* TiTaO4 (space group Cmmm): PBE+rVV10L net magnetic moment μ 0.11 Bohr magnetons per atom
* MnFeGe2 (space group P21), -1.6% [100] uniaxial strain: DFT (LDA) net magnetic moment μ 0.73 Bohr magnetons per atom
* CrMoN2 (space group R-3m), lattice fixed to that of TiMoN2: DFT-PBEsol net magnetic moment μ 0.69 Bohr magnetons per atom
* Mn3PtZn4 (space group Cmmm), ferromagnetic: DFT-PBEsol net magnetic moment μ 1.13 Bohr magnetons per atom
* Ag2KVF6 (space group Fm-3m): RPBE net magnetic moment μ 0.17 Bohr magnetons per atom
* Mn2OSe (space group P-4m2), +2% biaxial strain in (001), no Poisson relaxation: rVV10+U net magnetic moment μ 0.00 Bohr magnetons per atom
* DyMnSi (space group Pnma): DFT-PBE net magnetic moment μ 2.32 Bohr magnetons per atom
* CsTiOSe (space group Pmm2): DFT-PBEsol net magnetic moment μ 0.25 Bohr magnetons per atom
* PbMnCl2I2, two-dimensional (2D) nanosheet, biaxial in-plane strain ε = +4.8%: revPBE net magnetic moment μ 0.83 Bohr magnetons per atom
* RuPd2Co3Si3 (space group Amm2): WC net magnetic moment μ 0.24 Bohr magnetons per atom
* SrTlVF6 (space group P-31c): DFT-r2SCAN net magnetic moment μ 0.22 Bohr magnetons per atom
* B20 manganese monosilicide (space group P213), (001) plane strained biaxially by +0.5%: DFT (LDA) net magnetic moment μ 0.40 Bohr magnetons per atom [measured: unstrained MnSi (cubic B20, P213): saturation moment per atom = 0.2 μB (single crystal, SQUID magnetometry)]
* Cu2Fe2AsSb (space group P4mm): DFT-PBE net magnetic moment μ 0.75 Bohr magnetons per atom
* NbCo2Ni (space group Pmm2): DFT-PBE net magnetic moment μ 0.58 Bohr magnetons per atom
* TiNbO4 (space group P-4m2): optB88-vdW net magnetic moment μ 0.15 Bohr magnetons per atom
* Ba2CuCl4I2 (space group I4/mmm): DFT-PBE net magnetic moment μ 0.03 Bohr magnetons per atom
* Mn2Fe5Pt (space group Amm2): DFT-PBEsol net magnetic moment μ 1.95 Bohr magnetons per atom
* NaVS2 (space group C2/m), (001) plane strained biaxially by +4.5%: DFT-PBEsol net magnetic moment μ 0.00 Bohr magnetons per atom
* FeLa2BiO6 (space group R-3), uniaxially strained by +1.6% along [1-100], zero transverse strain: DFT-r2SCAN net magnetic moment μ 0.50 Bohr magnetons per atom
* HfVSe4 (space group P-3m1): DFT-PBE net magnetic moment μ 0.18 Bohr magnetons per atom
* FeCoPtNi (space group Pmmm), (001) plane strained biaxially by +0.75%: DFT-PBE net magnetic moment μ 1.44 Bohr magnetons per atom [measured: unstrained FeCoPtNi (alloy, Fm-3m): saturation moment per atom = 1.452 μB (50 K, isothermal magnetization)]
* Ca2MoFeSi2 (space group P-4m2), at 3 GPa: optB88-vdW net magnetic moment μ 0.36 Bohr magnetons per atom
* K2NiGaF7 (space group Imma): PBE+U net magnetic moment μ 0.00 Bohr magnetons per atom
* nickel(II) tungstate (NiWO4) (space group P2/c), uniaxially strained by -3.6% along [001], zero transverse strain: mBJ net magnetic moment μ 0.33 Bohr magnetons per atom
* Ru2Ge (space group P63/mmc), at a pressure of 4.5 GPa: DFT-r2SCAN net magnetic moment μ 0.42 Bohr magnetons per atom
* FeCoB (space group Ima2), +0.75% biaxial strain in the (001) plane: DFT (LDA) net magnetic moment μ 0.91 Bohr magnetons per atom
* BaMnWHfO6 (space group F-43m): DFT-PBE net magnetic moment μ 0.23 Bohr magnetons per atom
* NaMnVF6 (space group P42nm), -0.5% biaxial strain in the (001) plane: HSEsol net magnetic moment μ 0.78 Bohr magnetons per atom
* LiVNBr (space group P-6m2): DFT-PBEsol net magnetic moment μ 0.10 Bohr magnetons per atom
* Mn2PVS6, sheet: DFT-PBE net magnetic moment μ 1.00 Bohr magnetons per atom
* Ru3Co (space group Pmm2), on the lattice of Ru3Ir: DFT-PBEsol net magnetic moment μ 0.16 Bohr magnetons per atom
* CeLaZn4 (space group Imm2), -1.5% biaxial strain in the (001) plane: DFT-PBEsol net magnetic moment μ 0.06 Bohr magnetons per atom